Simulation summary

Formula; Space group; System; Theory; Remark; Highest zone-center phonon frequency [cm-1]; expt.
BaSrSbCl; P4/mmm; -; PBEsol; without LO-TO splitting; 133; -
TiN; Fm3̄m; cell parameters taken from ZrN; PBEsol; without LO-TO splitting; 267; -
B2 CoAl; Pm3̄m; under 10 GPa; LDA; without LO-TO splitting; 374; -
Na3OCl; Pm-3m; +1% biaxial strain in the (001) plane; r²SCAN; without LO-TO splitting; 431; -
H2CdO2; P-3m1; -0.8% biaxial strain in the (0001) plane; LDA; without LO-TO splitting; 3502; unstrained H2CdO2 (P-3m1): highest zone-centre phonon 3607 cm⁻¹ (powder, infrared absorption)
GeSi7; Pm; -; PET-OMat-S (machine-learned potential); without LO-TO splitting; 496; -
Mg5ZnO6; P31m; at 10 GPa; PBEsol; without LO-TO splitting; 602; -
TiS2; P-3m1; +3% biaxial strain in the (0001) plane; LDA; without LO-TO splitting; 366; -
HgCuO; Cmme; -; PBEsol; without LO-TO splitting; 649; -
YNi₂Ga₂C; I4/mmm; -; PET-OMat-S (machine-learned potential); without LO-TO splitting; 714; -
K2NiF4-type Ca₂SiO₄; -; (110) biaxial strain, ε = +1%; PBEsol; without LO-TO splitting; 737; -
B2 WMo; -; uniaxial strain ε = -3% along [111]; PBEsol; without LO-TO splitting; 211; -
In₂SeS; -; nanosheet; LDA; without LO-TO splitting; 283; -
C; R3̄m; (0001) in-plane biaxial strain of +1.6%, no out-of-plane cell relaxation; LDA; without LO-TO splitting; 1519; unstrained C (diamond, Fd-3m): highest zone-centre phonon 1332.3 cm⁻¹ (triply degenerate, only first-order mode, Raman)
CaSO₄; F4̄3m; uniaxial strain ε = -2% along [111]; r²SCAN; without LO-TO splitting; 1129; unstrained CaSO4 (Cmcm): highest zone-centre phonon 1160 cm⁻¹ (Raman)
TaNbCN; Pmm2; (010) biaxial strain, ε = -1.2%; PBEsol; without LO-TO splitting; 651; -
LiFeN; P63mc; +1.5% uniaxial strain along [0001], other dimensions held; PBEsol; without LO-TO splitting; 746; -
MnVSi₂; P2₁; -; MACE-MPA-0 (machine-learned potential); without LO-TO splitting; 421; -
calcite-type AlBO₃; R3̄c; (0001) biaxial strain, ε = -1.5%; PBEsol; without LO-TO splitting; 1280; -
Ta₄WHfC₆; P3m1; -; PET-OMAD-S (machine-learned potential); without LO-TO splitting; 707; -
3R-WS₂; -; -; LDA; without LO-TO splitting; 435; WS2 (P63/mmc): highest zone-centre phonon 438 cm⁻¹ (at 300 K, by infrared reflectance, on a pressed pellet)
Mg₃ZnO₄; Pmmm; uniaxial strain ε = -3% along [100]; PBEsol; without LO-TO splitting; 585; -
TlInBi₂; P4/mmm; -; MACE-MPA-0 (machine-learned potential); without LO-TO splitting; 77; -
PdAg2Cu3Sn2; Pm; -; PET-OMAD-S (machine-learned potential); without LO-TO splitting; 200; -